C3H4CuN3S (P21/c): theory against experiment

### Volume
| source | value | notes |
|---|---|---|
| r²SCAN+rVV10 | 9.78 Å³/atom | calculated |
| experiment | 10.38 Å³/atom | 296 K, diffraction |